HSE06+D3 run on C₁₃H₁₆Ru (space group No. 19), 8 GPa finished: calculated minimum direct band gap = 4.253 eV
DFT-HSE06 run on Ca₄N₂ClI (space group No. 166) finished: calculated band-gap energy = 3.40 eV
DFT-HSE06 run on Be₃Zn₃S₄Te₂ (space group No. 156) finished: calculated band-gap energy = 2.36 eV
PET-OMat-S (machine-learned potential) run on Mg₃ZnSeS₂Te (space group No. 42) finished: VRH shear modulus G = 18.84 GPa, E_Hill = 50.03 GPa, highest phonon frequency at q = 0 for the cell used in the calculation = 349.4 cm⁻¹, configurational energy relative to the ordered Pmm2 structure containing 57% unlike pairs = -10.19 meV per atom, Poisson's ratio (Hill) = 0.328, polycrystalline longitudinal sound velocity = 4.715 km s⁻¹
DFT-PBEsol run on RuCu₃Ga₅ (space group No. 119) finished: E_f = 0.03 eV per atom
DFT-PBEsol run on TiPdS₂ (space group No. 187) finished: average DOS within approximately ±0.2 eV of the Fermi level = 0.745 states/eV per atom, average electron speed at the Fermi level = 2.900 10⁵ m/s, VRH shear modulus G = 36.02 GPa, E_Hill = 96.77 GPa, elastic stiffness coefficient c11 = 125.2 GPa, elastic stiffness coefficient c12 = 50.99 GPa
PBE0 run on ScAgCu₂F₈ (space group No. 82), ε_biax = +1.2% in the (001) plane finished: calculated band-gap energy = 3.81 eV
r2SCAN+rVV10 run on Sb₂NaTe₄ (space group No. 156) finished: volume per atom = 33.1 Å³ per atom
BEEF-vdW run on Mn₂FeCoN₄ (space group No. 82) finished: average DOS within approximately ±0.2 eV of the Fermi level = 0.835 states/eV per atom
DFT-HSE06 run on Sc₂ZnAl (space group No. 123) finished: wavenumber of the lowest-lying optical phonon at the Brillouin zone centre (negative if imaginary) = 154.0 cm⁻¹
DFT-r2SCAN run on Pb₂LiCuS₂F₂ (space group No. 115) finished: effective mass of electrons = 0.40 m0
DFT-PBEsol run on UMn2Ge2 (space group I4/mmm), +3.6% biaxial strain in the (001) plane finished: highest spin moment of any atom = 1.750 μB, half-trace of the in-plane stress tensor (compression negative) = 7.115 GPa
DFT-r2SCAN run on cesium sodium scandium chloride double perovskite (space group No. 225), ε_biax = -2% in the (001) plane finished: calculated band-gap energy = 4.37 eV
DFT-PBEsol run on SnHg₂STe₂ (space group No. 156) finished: average DOS within approximately ±0.2 eV of the Fermi level = 0.073 states/eV per atom, VRH shear modulus G = 11.96 GPa, E_Hill = 32.13 GPa, elastic stiffness coefficient c11 = 66.74 GPa, elastic stiffness coefficient c12 = 44.24 GPa, elastic stiffness coefficient c13 = 14.97 GPa
DFT-r2SCAN run on Cs₂KMoBr₆ (space group No. 225) finished: volume per atom = 37.2 Å³ per atom
HLE17 run on TiRuBr6 (space group P-31m), -0.5% biaxial strain in the (0001) plane finished: calculated band-gap energy = 0.78 eV
PET-OMat-S (machine-learned potential) run on V₁₂W₂SiGe (space group No. 202) finished: wavenumber of the lowest-lying optical phonon at the Brillouin zone centre (negative if imaginary) = 123.9 cm⁻¹
MACE-MPA-0 (machine-learned potential) run on La2Ti2O7 (space group C2/m) finished: volume per atom = 16.9 Å³ per atom [experimental value: La2Ti2O7 (P21): volume 12.65 Å³/atom (diffraction)]
DFT-r2SCAN run on fluorite-type nickel disilicide finished: K0 = 163 GPa
DFT-PBEsol run on MnFe14Al (space group Cmmm), +0.5% uniaxial strain along [001] finished: a = 5.583 Å, lattice constant b = 7.911 Å, cell length c = 7.946 Å, ρ_calc = 8.174 g/cm³, mean nearest-neighbor separation = 2.408 Å, shortest center-to-vertex distance in the Al coordination polyhedron = 2.421 Å
DFT-PBEsol run on Ga₃AuO₆ (space group No. 2) finished: effective mass of electrons = 1.30 m0
r2SCAN-L run on A15 Cr3Rh (space group Pm-3n), +1% biaxial strain in the (001) plane finished: average DOS within approximately ±0.2 eV of the Fermi level = 1.680 states/eV per atom, strain energy per atom = 3.423 meV per atom, half-trace of the in-plane stress tensor (compression negative) = 4.473 GPa
MACE-MPA-0 (machine-learned potential) run on Zr5Cu3 (space group P4/mmm), +1.5% biaxial strain in the (001) plane, other dimensions held finished: strain energy per atom = 6.007 meV per atom, half-trace of the in-plane stress tensor (compression negative) = 3.325 GPa
DFT-r2SCAN run on Sr₂Au₂InGa₅ (space group No. 5), lattice parameters set to Sr₂Zn₂InGa₅ values finished: average DOS within approximately ±0.2 eV of the Fermi level = 0.357 states/eV per atom